HfO2 in Pca2_1 (at p = 5 GPa) was studied in MACE-MPA-0 (machine-learned potential), where its volume per atom equals 11.0 Å^3/atom. As measured, HfO2 (P21/c) at ambient pressure has a volume of 11.53 Å³/atom (diffraction).